SiO2 [Pna2_1], +2.25% shear, axes [100] and [010] by DFT-PBEsol => conduction-band effective mass 0.53 m_0 [experiment: SiO2 (amorphous): electron mass = 0.5 m_e (film, tunnelling effective mass, thermally grown thin oxide, Fowler-Nordheim tunnelling)]
Hf2Si3C5 [R3m], ε_biax = +3% in the (0001) plane, all other strains zero by DFT-PBE => reciprocal of the direction-averaged inverse hole effective mass 0.628 m_0, elastic strain energy 26.38 meV atom⁻¹, ⟨σ∥⟩ (tension positive) 10.44 GPa
Mo3ReS6Se2 [P3m1] by PET-OMat-S (machine-learned potential) (remark: doubtful: it includes the strain energy of another functional's geometry) => formation energy from the elements -0.67 eV per atom
AuInH4 [Cmmm], 4.5 GPa by PBE+D3(BJ) => mass density 8.398 g/cc, average nearest-neighbor distance 1.845 Å, average of the 10 shortest interatomic distances from the In site 2.546 Å
rutile RuO2, ε_biax = +2.4% in the (001) plane, all other strains zero by DFT-PBEsol => average nearest-neighbor distance 1.976 Å, d_min(O–first shell) 1.976 Å, maximum distance from O to its first-shell neighbors 1.995 Å
α-CsPbBr3, (111)-plane biaxial strain: +2% by SCAN => elastic strain energy 1.941 meV atom⁻¹, ⟨σ∥⟩ (tension positive) 0.412 GPa
ordered Sn0.125Si0.875C [R3m], (0001)-plane biaxial strain: +3% by GFN1-xTB (tight binding) => theoretical minimum direct band gap 2.573 eV
CaPbHf2O6 [Pmm2] by LAK => mean atomic volume 14.2 Å³ per atom
RuNi2AgAl4 [P4/mmm] by PW91 => density of states within about 0.2 eV of the Fermi energy 0.466 states/eV per atom
gamma''-FeN, ε_biax = +2.4% in the (001) plane, all other strains zero by DFT-PBE => density of states within about 0.2 eV of the Fermi energy 0.706 states/eV per atom, avg. Fermi velocity vF 3.413 10⁵ m/s, elastic strain energy 18.39 meV atom⁻¹, ⟨σ∥⟩ (tension positive) 12.39 GPa
SnC [Imm2] by DFT (LDA) => formation energy from the elements 1.08 eV per atom
FeGe2 [Fmmm], ε_biax = +2% in the (110) plane, all other strains zero by RPBE (remark: doubtful: the run may have ended in a false, metastable or unconverged electronic or spin state) => density of states within about 0.4 eV of the Fermi energy 0.450 states/eV per atom, largest atomic spin magnetic moment 1.493 μ_B [experiment: unstrained FeGe2 (I4/mcm): ordered moment = 1.2 μB (for Fe)]
RuCuAl2 [P4/mmm] by PET-OMat-S (machine-learned potential) => Hill-averaged shear modulus GH 86.49 GPa, Young's modulus (Voigt–Reuss–Hill average) 218.5 GPa, elastic stiffness c11 244.8 GPa, elastic stiffness c12 115.1 GPa, elastic stiffness c13 103.6 GPa, elastic stiffness c33 250.3 GPa
In2TeSe [R3m] by PBE+D3(BJ) => mean atomic volume 31.8 Å³ per atom
WSSe, nanosheet by WC => average in-plane Young's modulus Y2D 130.1 N/m
Sn2PbSi5 [P-42m] by DFT (LDA) (remark: doubtful: it includes the strain energy of another functional's geometry) => formation energy from the elements 0.21 eV per atom
MoSi7C8 [R3m], 4 GPa by GFN1-xTB (tight binding) => density of states within about 0.4 eV of the Fermi energy 0.194 states/eV per atom
CoPtNi [Imm2], (001)-plane biaxial strain: -1% by MACE-MPA-0 (machine-learned potential) => elastic strain energy 3.155 meV atom⁻¹, ⟨σ∥⟩ (tension positive) -3.994 GPa
TaS2, nanosheet, biaxial in-plane strain ε = +0.75% by DFT (r2SCAN) => work function 5.15 eV
LaNi2Ge2 [I4/mmm] by DFT-PBEsol => density of states within about 0.2 eV of the Fermi energy 0.783 states/eV per atom, free-carrier plasma energy averaged over all directions 4.527 eV, ab-plane unscreened plasma frequency 4.120 eV, ħω_p,c 5.246 eV, mean ρ0 × λ over crystal directions 11.64 10⁻¹⁶ Ω m², bulk resistivity × MFP, basal plane 13.00 10⁻¹⁶ Ω m²
InGaO3 [R3c], (11-20)-plane biaxial strain: -0.8% by DFT (LDA) => mean atomic volume 10.8 Å³ per atom [experiment: unstrained InGaO3 (P63/mmc): volume = 11.42 Å³/atom (diffraction)]
Ba2LaSbO6 [R-3] by DFT-PBE => mean atomic volume 16.8 Å³ per atom
PrAg2Si2 [I4/mmm] by DFT-PBE => density of states within about 0.2 eV of the Fermi energy 1.347 states/eV per atom, DOS spin polarization near EF 80.05 %, largest atomic spin magnetic moment 2.029 μ_B
HCl [I4mm], 1 GPa by rev-vdW-DF2 => mean atomic volume 17.3 Å³ per atom [experiment: HCl (Cmc21) at ambient pressure: volume = 19.77 Å³/atom (diffraction)]